## TaNbVN3 in P3m1, Sb substituting for Ta, 1 in 4
DFT (LDA) results
substitution energy: 5.78 eV

## Re2MoO9 in Cmmm, P substituting for O (site 4 of 4), 1 in 18
DFT-PBE results
substitution energy: 6.74 eV

## monoclinic gallium orthoniobate(110) surface in #12, d_slab = 10.8 Å
HSE06@PBE results
calculated smallest direct gap: 5.463 eV

## monoclinic yttrium orthoniobate(001) surface in #13, d_slab = 5.3 Å
PBE0@PBE results
calculated smallest direct gap: 6.715 eV
experiment: bulk YNbO4 (C2/c): optical gap = 4.3 eV (luminescence excitation spectrum)

## molybdenum(110) surface, d_slab = 8.9 Å
DFT-PBE results
mean distance to the nearest neighbour: 2.659 Å
distance between the film's outermost nuclei: 6.530 Å
shortest distance between two atoms: 2.659 Å

## hexagonal ordered PdSe₀.₅Te₀.₅(11-20) surface in #187, d_slab = 6.1 Å
DFT (LDA) results
remark: doubtful: it includes the strain energy of another functional's geometry
surface energy: 0.70 J/m²

## Ti2WMoS8 in P3m1, Cl substituting for S (site 5 of 8), 1 in 24
PET-OMAD-S (machine-learned potential) results
remark: doubtful: it includes the strain energy of another functional's geometry
substitution energy: 0.93 eV

## tetragonal Mg₂AgAu in #123
vdW-DF-cx results
bulk modulus: 84 GPa

## orthorhombic ordered Hf₀.₅Ti₀.₅NbN₂ in #25
DFT-r2SCAN results
density of states within about 0.4 eV of the Fermi level: 0.392 states/eV per atom

## monoclinic magnesium metasilicate(001) surface in #12, d_slab = 22.2 Å
SevenNet-0+D3(BJ) (machine-learned potential) results
surface energy: 1.76 J/m²

## InGa2Sb3 in Cm, (010) surface, 6.7 Å film
DFT-PBEsol results
electron affinity: 4.52 eV

## hexagonal chromium monosilicide(11-20) surface in #194, d_slab = 4.2 Å
DFT (LDA) results
largest spin moment on one atom: 2.304 μB

## δ-tungsten mononitride(11-20) surface in #187, d_slab = 8.5 Å
DFT-PBEsol results
work function: 4.57 eV
experiment: WN (phase not stated): work function = 5 eV (capacitor top electrode material)

## NiAs-type chromium monoantimonide in #194
DFT-PBE results
volume: 20.4 Å³ per atom
experiment: volume = 19.88 Å³/atom (diffraction)

## tetragonal ordered W₀.₅Mo₀.₅O₃ in #103
DFT-PBEsol results
calculated band gap: 0.75 eV

## Sn4TeS3Se4 in P3m1, sheet, 2 layers
revPBE+D3(BJ) results
remark: doubtful
electron affinity: 5.18 eV

## ThSi2-type barium digermanide(110) surface in #141, d_slab = 6.7 Å
BLYP results
density of states within about 0.2 eV of the Fermi level: 0.289 states/eV per atom

## tetragonal ordered HfGe₀.₅Si₀.₅Te in #115, Sn-on-Hf substitution, 1-in-8 replacement
DFT-PBEsol results
lattice constant a: 3.695 Å
lattice constant c: 9.789 Å
mean distance from the doped site to its 8 nearest neighbours: 2.970 Å
change in volume per atom: 6.438 %

## cubic WOs₂Al in #225, Pb-on-Al substitution, 1-in-8 replacement
optB86b-vdW results
remark: doubtful
density of states within about 0.4 eV of the Fermi level: 0.660 states/eV per atom

## trigonal InGaAlAs₃(11-20) surface in #156, d_slab = 6.2 Å
DFT-PBEsol results
electron affinity: 4.83 eV

## ZnPt, (001)-oriented film, around 7 angstroms thick, outermost platinum swapped out for mercury
DFT-PBEsol results
remark: doubtful
density of states within about 0.2 eV of the Fermi level: 0.458 states/eV per atom

## cubic spinel zinc gallium oxide, neutral missing Zn atom, 28-atom supercell, referenced to the pure elements
WC results
remark: doubtful: it includes the strain energy of another functional's geometry
formation energy: 6.78 eV

## trigonal GaVGe₂ in #156
PET-OMat-S (machine-learned potential) results
bulk modulus: 60 GPa

## TaW3Mo in Fmm2, (010) surface, 4.5 Å film
DFT-r2SCAN results
surface energy: 3.17 J/m²